First-principles data

Sc4S3 (R-3m) by rVV10 -> lowest optical phonon at the zone centre (negative if imaginary) 93.89 cm⁻¹
ZrRuZn2 (P4/mmm), with the lattice vectors of ZrRuAu2 by AM05 -> density of states within about 0.2 eV of the Fermi level 0.670 states/eV per atom
LiC2O2 (C2/m), (010) in-plane biaxial strain of +2%, no out-of-plane cell relaxation by HSE06 -> computed band gap 3.8 eV
MgTiCuPt (F-43m) by PBEsol -> bulk modulus 144 GPa
LaCr2Ge2C (P4/mmm) by PBEsol -> magnetic moment 0.2 μB per atom
delta-gallium(II) selenide, -1% axial strain in the [11-20] direction by HSE06+D3(BJ) -> computed band gap 1.9 eV; vs measured: GaSe (P63mc): band gap 3.5 eV (film, 1 layer, 77 K, scanning tunnelling spectroscopy)
CsMgAgS2 (Cmme) by HSE06 -> lattice constant a 6.288 Å, lattice constant b 14.37 Å, lattice constant c 6.262 Å, density 3.864 g/cm³, mean distance to the nearest neighbour 2.638 Å, shortest distance from S to its first shell of neighbours 2.376 Å
Ru3Ir (Pmm2) by HSE06 (remark: doubtful: it includes the strain energy of another functional's geometry) -> energy relative to the P63/mmc structure 12.36 meV/atom
wurtzite MgTe (P63mc), -1% uniaxial strain along [11-20] by BLYP -> volume 36 Å³ per atom; vs measured: unstrained MgTe (P63mc): volume 33.00 Å³/atom (diffraction)
Y3Sc2InN6 (C2/m), +1.2% axial strain in the [010] direction by PBEsol -> volume 13 Å³ per atom
Pb2Hg2SeTe3 (R-3m) by PBEsol -> shear modulus (Hill average) 16.50 GPa, Young's modulus (Hill average) 44.80 GPa, elastic constant C11 71.65 GPa, elastic constant C12 42.08 GPa, elastic constant C13 42.83 GPa, elastic constant C33 73.16 GPa
scandium(III) telluride (Immm) by r2SCAN -> volume 31 Å³ per atom; vs measured: Sc2Te3 (Fddd): volume 29.41 Å³/atom (298 K, diffraction)
α-cobalt (P6_3/mmc), uniaxial strain ∥ [1-100]: +2%, transverse dimensions constant by PET-OMat-S (machine-learned potential) (remark: without LO-TO splitting) -> highest zone-center phonon 258 cm⁻¹
Ca2LaTaO6 (R-3), (0001) in-plane biaxial strain of +1.6% by PBEsol (remark: without LO-TO splitting) -> highest zone-center phonon 734 cm⁻¹
MoI3 (C2/m) by LC-ωPBE -> computed band gap 7.7 eV
Ta2WVC2 (Pm) by r2SCAN -> electron-phonon coupling constant λ 0.346, electrons' mean free path at 300 K 7.554 nm
L10 TaIr by HSE06 -> lowest optical phonon at the zone centre (negative if imaginary) 126.7 cm⁻¹
8H-silicon carbide (P6_3mc) by r2SCAN (remark: doubtful: a label or description may not fit the structure that was computed; without LO-TO splitting) -> highest zone-center phonon 965 cm⁻¹; vs measured: SiC (3-layer polytype, F-43m): highest zone-centre phonon 795 cm⁻¹ (Raman)
Lu2GaAl2N5 (I-4m2) by r2SCAN -> electron effective mass 0.28 electron masses
SrCa2Ga2As4 (C2/m) by PBEsol (remark: without LO-TO splitting) -> highest zone-center phonon 250 cm⁻¹
Ta3Mo5 (P4mm) by r2SCAN -> phonon-limited resistivity at 300 K 7 μΩ cm
Gd3RbK2S6 (C2/m) by HSE06 -> lowest optical phonon at the zone centre (negative if imaginary) 77.88 cm⁻¹
weberite strontium pyroantimonate, (001) in-plane biaxial strain of -1.6% by PBEsol -> volume 13 Å³ per atom
MgGa2GeN4 (Pmm2) by r2SCAN -> formation energy -0.6 eV per atom